Compound  Symmetry  Case  Method  Result  measured
PtZn3O5  Pmma  nonmagnetic calculation  r2SCAN  calculated density 7.68 g/cm³; cohesive energy 4.01 eV/atom  -
Sn2WV  C2/m  -  r2SCAN  calculated density 9.34 g/cm³; energy relative to competing phases 57 meV/atom; cohesive energy 4.81 eV/atom; DOS(EF) 0.32 per eV per atom  -
CrBiBPTe6  R-3  -  r2SCAN+rVV10  calculated density 6.04 g/cm³; energy relative to competing phases 99 meV/atom; cohesive energy 3.30 eV/atom  -
Mn2TaMoO6  R3  -  r2SCAN+U  calculated density 6.76 g/cm³; energy relative to competing phases 21 meV/atom  -
CdCu2GeTe4  I-42m  -  r2SCAN+rVV10  calculated density 6.06 g/cm³; energy relative to competing phases 13 meV/atom; cohesive energy 3.16 eV/atom  density = 6.12 g/cm³ (stannite, 300 K, X-ray)
InZn4P5  P2_1/m  -  r2SCAN+rVV10  calculated density 4.49 g/cm³; energy relative to competing phases 49 meV/atom; cohesive energy 2.95 eV/atom; DOS(EF) 0.01 per eV per atom  -
AgCrZr2  P4/n  -  r2SCAN  calculated density 7.26 g/cm³; energy relative to competing phases 98 meV/atom; cohesive energy 4.41 eV/atom; DOS(EF) 0.49 per eV per atom  -
Ni3CoScAs4  Pm  -  r2SCAN+rVV10  calculated density 7.35 g/cm³; energy relative to competing phases 81 meV/atom; cohesive energy 4.53 eV/atom; DOS(EF) 0.44 per eV per atom  -
Mn7V2Nb3  R3m  -  r2SCAN  calculated density 7.55 g/cm³; cohesive energy 4.30 eV/atom; DOS(EF) 0.46 per eV per atom  -
AlSc2FeO6  P31m  -  r2SCAN+U  calculated density 4.17 g/cm³; energy relative to competing phases 23 meV/atom  -
Rh4Ga2FeMnO12  P-6m2  -  HSE06  calculated density 6.85 g/cm³  -
Mn2InTiTe5  P21/m  -  r2SCAN+rVV10  calculated density 6.30 g/cm³; energy relative to competing phases 57 meV/atom; cohesive energy 3.57 eV/atom; DOS(EF) 0.28 per eV per atom  -
Bi5Ga3  I4/mmm  -  r2SCAN+rVV10  calculated density 9.31 g/cm³; energy relative to competing phases 141 meV/atom; cohesive energy 2.59 eV/atom; DOS(EF) 0.49 per eV per atom  -
manganese(II) oxide  P6_3/mmc  -  r2SCAN+U  calculated density 5.35 g/cm³; energy relative to competing phases 56 meV/atom  MnO (cubic, Fm-3m): density = 5.37 g/cm³ (298 K)
CrVO4-type vanadium(III) phosphate  Cmcm  -  r2SCAN+U  calculated density 3.75 g/cm³; energy relative to competing phases -46 meV/atom  -
Al9Ga6RuSc16  Fm-3m  -  r2SCAN  calculated density 4.10 g/cm³; energy relative to competing phases 59 meV/atom; cohesive energy 4.30 eV/atom; DOS(EF) 0.43 per eV per atom  -
IrInO  P-3  nonmagnetic calculation  r2SCAN  calculated density 12.38 g/cm³; cohesive energy 5.00 eV/atom; DOS(EF) 0.299 per eV per atom  -
PaYCe2O8  I-4m2  -  r2SCAN  calculated density 7.67 g/cm³; energy relative to competing phases 1 meV/atom; cohesive energy 7.30 eV/atom  -
Mn2CuSbN  P4/mmm  -  r2SCAN  calculated density 7.28 g/cm³; energy relative to competing phases 177 meV/atom; cohesive energy 3.70 eV/atom; DOS(EF) 0.38 per eV per atom  -
Nb2VO3  P4/mmm  -  r2SCAN  calculated density 6.67 g/cm³; energy relative to competing phases 38 meV/atom; cohesive energy 6.54 eV/atom; DOS(EF) 0.40 per eV per atom  -
TiZr3N5  C2/m  -  r2SCAN  calculated density 6.21 g/cm³; energy relative to competing phases 28 meV/atom; cohesive energy 6.89 eV/atom; DOS(EF) 0.28 per eV per atom  -
Bi4Sn2GaAg  R3m  -  r2SCAN+rVV10  calculated density 8.55 g/cm³; energy relative to competing phases 80 meV/atom; cohesive energy 2.84 eV/atom; DOS(EF) 0.23 per eV per atom  -
Mo2O5  P-1  -  r2SCAN+U  calculated density 4.18 g/cm³; energy relative to competing phases 33 meV/atom  -
Ga2Rh2Na2B  I4/mmm  -  r2SCAN  calculated density 5.26 g/cm³; energy relative to competing phases 117 meV/atom; cohesive energy 3.86 eV/atom; DOS(EF) 0.28 per eV per atom  -
In2ScKF6  Fm-3m  -  r2SCAN  calculated density 3.89 g/cm³; energy relative to competing phases 138 meV/atom; cohesive energy 4.46 eV/atom  -
Hf2B  P-3m1  -  r2SCAN  calculated density 12.47 g/cm³; energy relative to competing phases 45 meV/atom; cohesive energy 6.79 eV/atom; DOS(EF) 0.64 per eV per atom  -
CrAlScFeTe6  Cm  -  r2SCAN+rVV10  calculated density 5.37 g/cm³; energy relative to competing phases 52 meV/atom; cohesive energy 3.75 eV/atom  -
Ag3LaSb2  Pmma  -  r2SCAN+rVV10  calculated density 8.39 g/cm³; energy relative to competing phases 33 meV/atom; cohesive energy 3.76 eV/atom; DOS(EF) 0.28 per eV per atom  -
ZrScO2  R-3m  -  r2SCAN  calculated density 4.79 g/cm³; energy relative to competing phases 195 meV/atom; cohesive energy 6.81 eV/atom; DOS(EF) 0.47 per eV per atom  -
hexagonal yttria  P-3m1  -  r2SCAN  calculated density 5.54 g/cm³; cohesive energy 7.17 eV/atom  Y2O3 (Ia-3): cohesive energy = 7.21 eV per atom (with the zero-point motion left in, extrapolated to 0 K, from enthalpies of formation and atomisation); Y2O3 (cubic, Ia-3): density = 5.03 g/cm³ (theoretical density)
Sr3WP4  Pbca  -  r2SCAN  calculated density 4.29 g/cm³; energy relative to competing phases 32 meV/atom; cohesive energy 4.37 eV/atom  -
InAuMgSe2  P-3m1  -  r2SCAN+rVV10  calculated density 6.94 g/cm³; energy relative to competing phases 53 meV/atom; cohesive energy 3.54 eV/atom; DOS(EF) 0.10 per eV per atom  -